Sc11In9Ga4 (Cmmm) / DFT (r2SCAN) / average volume per atom 21.2 Å³/atom
NaCe2TaO6 (P21/c, monoclinic) / r2SCAN+U / average volume per atom 13.7 Å³/atom
CrTeS (P3m1, trigonal) / r2SCAN+rVV10 / average volume per atom 22.0 Å³/atom
MgCrNi6 (P4/mmm, tetragonal) / DFT (r2SCAN) / average volume per atom 11.3 Å³/atom
VZn2 (Cmcm, orthorhombic) / DFT (r2SCAN) / average volume per atom 13.9 Å³/atom
RbInUBr6 (P-31c, trigonal) / r2SCAN+U / average volume per atom 42.5 Å³/atom
Cs2MgV3F12 (C2/m) / r2SCAN+U / average volume per atom 15.8 Å³/atom
Pt2Ag5 (C2/m, monoclinic) / DFT (r2SCAN) / average volume per atom 16.6 Å³/atom
Mn(NH3)2F2 (C2/m, monoclinic) / r2SCAN+U+rVV10 / average volume per atom 8.1 Å³/atom
CaRh2Ga3 (Cmcm) / DFT (r2SCAN) / average volume per atom 17.8 Å³/atom
RbSnPS4 (P21/m) / r2SCAN+rVV10 / average volume per atom 25.6 Å³/atom
FeNiRhZn (F-43m, cubic) / DFT (r2SCAN) / average volume per atom 12.5 Å³/atom
C2H10N2Nd2O16S4 (P-1, triclinic) / r2SCAN+rVV10 / average volume per atom 10.2 Å³/atom; vs measured: volume = 10.55 Å³/atom (293 K, diffraction)
MnScN2 (C2/m) / DFT (r2SCAN) / average volume per atom 10.3 Å³/atom
ordered Ba0.25Sr0.5Ca0.25 (P2/m, monoclinic) / DFT (r2SCAN) / average volume per atom 55.4 Å³/atom
CaYPt10 (Pmmm) / DFT (r2SCAN) / average volume per atom 18.1 Å³/atom
Na2AcIO6 (P21/c, monoclinic) / DFT (r2SCAN) / average volume per atom 14.0 Å³/atom
Nd2CuGe2O8 (Cm, monoclinic) / DFT (r2SCAN) / average volume per atom 12.9 Å³/atom
Sc6PdP2Se3 (C2/m, monoclinic) / DFT (r2SCAN) / average volume per atom 19.8 Å³/atom
Na2Si3O7·H2O (P21/c, monoclinic) / DFT (r2SCAN) / average volume per atom 12.3 Å³/atom; vs measured: volume = 12.32 Å³/atom (diffraction)
KTl3Np2Te6 (C2/m, monoclinic) / r2SCAN+rVV10 / average volume per atom 35.7 Å³/atom
Zr2Au3 (I4/mmm) / DFT (r2SCAN) / average volume per atom 19.3 Å³/atom
KCdInCl4 (P21/m, monoclinic) / r2SCAN+rVV10 / average volume per atom 29.6 Å³/atom
BaAg2GeF8 (P2/m, monoclinic) / DFT (r2SCAN) / average volume per atom 15.3 Å³/atom
C6H14Cl2MnN2O4 (P21) / r2SCAN+rVV10 / average volume per atom 9.9 Å³/atom; vs measured: volume = 10.40 Å³/atom (293 K, diffraction)
Rb2ZnI4 (P21/m, monoclinic) / r2SCAN+rVV10 / average volume per atom 42.1 Å³/atom
CaInSn2Te4 (P2/m, monoclinic) / r2SCAN+rVV10 / average volume per atom 31.6 Å³/atom
ScIn2 (Pnma, orthorhombic) / DFT (r2SCAN) / average volume per atom 22.9 Å³/atom
PtBi3Te (P21/m, monoclinic) / r2SCAN+rVV10 / average volume per atom 29.1 Å³/atom
FeCo3 (I4/mmm, tetragonal) / DFT (r2SCAN) / average volume per atom 11.1 Å³/atom
KLaAu2Sb2 (P-3m1, trigonal) / r2SCAN+rVV10 / average volume per atom 28.6 Å³/atom
Ca8Pd2Sn (C2/m, monoclinic) / DFT (r2SCAN) / average volume per atom 31.1 Å³/atom